Computed values

Q: What does HISS+SOC give for SrNiSi (space group P4/nmm, #129)?
A: The density of states within about 0.2 eV of the Fermi level is 0.541 states/eV per atom.

Q: What does PET-OMAD-S (machine-learned potential) give for rhenium diboride (space group R-3m, #166) (-0.8% biaxial strain in the (10-10) plane)?
A: The volume is 8.7 Å³ per atom.
Measurements on unstrained ReB2 (P63/mmc) find a volume of 9.08 Å³/atom (diffraction).

Task: estimate the PBEsol result for AlBN2 (space group R3m, #160) (+0.8% uniaxial strain along [0001]).
Answer: energy relative to the unstrained cell 1.020 meV/atom and uniaxial stress, positive in tension 5.077 GPa

Q: What does r²SCAN+SOC give for Lu2NSeF (space group C2/m, #12)?
A: The formation energy is -2.61 eV per atom.

Q: What does r2SCAN give for Nb3CON (space group Imm2, #44)?
A: The volume is 11.7 Å³ per atom.

Q: What does r2SCAN give for Cu3S2 (space group R32, #155) (remark: doubtful: the average over energy may be far from the value at the Fermi level itself, and can even change the other way)?
A: The density of states within about 0.2 eV of the Fermi level is 1.005 states/eV per atom.

Task: estimate the r2SCAN result for orthorhombic AgCNS (-1% biaxial strain in the (001) plane).
Answer: energy relative to the unstrained cell 0.408 meV/atom and mean in-plane stress, positive in tension -0.309 GPa

Q: What does PET-OMat-S (machine-learned potential) give for TaVMoIr (space group F-43m, #216)?
A: The shear modulus (Hill average) is 93.60 GPa, the Young's modulus (Hill average) is 248.4 GPa, the elastic constant C11 is 373.3 GPa, the elastic constant C12 is 172.6 GPa, the elastic constant C44 is 89.36 GPa and the Poisson's ratio (Hill average) is 0.327.

Q: What does vdW-DF-C09 give for Cs2NaZnF6 (space group Fm-3m, #225)?
A: The calculated band gap is 0.00 eV.

Task: estimate the r2SCAN result for CsRbCdBe2O4 (space group Cm, #8).
Answer: volume 14.3 Å³ per atom

Q: What does PET-OMat-S (machine-learned potential) give for Be2ZnHgS4 (space group P-42m)?
A: The bulk modulus is 74 GPa.

Q: What does PBEsol give for eta-manganese(II) nitride (+1.5% biaxial strain in the (001) plane)?
A: The net magnetic moment is 0.00 μB per atom.

Task: estimate the HSE06 result for LaCo2NiC (space group P4/mmm, #123).
Answer: calculated band gap 0.00 eV

Q: What does HSE06 give for Hf2InN (space group P63/mmc)?
A: The lowest optical phonon at the zone centre (negative if imaginary) is 51.28 cm⁻¹.

Task: estimate the r²SCAN+D3(BJ)-ATM result for Na7SbO6 (space group R3).
Answer: lowest optical phonon at the zone centre (negative if imaginary) 77.74 cm⁻¹, mean electronic relative permittivity 2.887, long-wavelength refractive index (mean over directions) 1.699 and birefringence (extraordinary less ordinary index) -0.012

Task: estimate the PBEsol+DMFT result for FeAl2Si (space group P63/mmc, #194).
Answer: largest lasting moment of a d shell in the paramagnet 0.097 μB, largest instantaneous moment of a d shell 1.599 μB and mass enhancement of the quasiparticles 1.155

Q: What does r2SCAN give for Ba2MgV2O8 (space group R-3m, #166)?
A: The volume is 14.6 Å³ per atom.

Q: What does PBEsol give for TiZrMoIr (space group F-43m) (on the lattice of TiTaMoIr)?
A: The calculated band gap is 0.00 eV.

Q: What does HISS give for LaNiSi2 (space group R-3m, #166)?
A: The calculated band gap is 0.00 eV.

Task: estimate the vdW-DF3-opt2 result for Pb2TeI2 (space group R-3m, #166).
Answer: volume 39.0 Å³ per atom

Task: estimate the PBEsol result for La3RuZn2 (space group P4/mmm) (-0.8% biaxial strain in the (001) plane).
Answer: lowest optical phonon at the zone centre (negative if imaginary) 43.59 cm⁻¹

Q: What does PBEsol give for In2Ga5As7 (space group R3m)?
A: The formation energy is -0.26 eV per atom.

Q: What does HSE06 give for PdZn3 (space group P63/mmc, #194)?
A: The density of states within about 0.2 eV of the Fermi level is 0.273 states/eV per atom.

Q: What does r2SCAN give for V3In (space group Pm-3n) (on the lattice of Ta3In)?
A: The density of states within about 0.2 eV of the Fermi level is 1.278 states/eV per atom, the spin polarisation near the Fermi level is -11.03 % and the largest spin moment on one atom is 0.904 μB.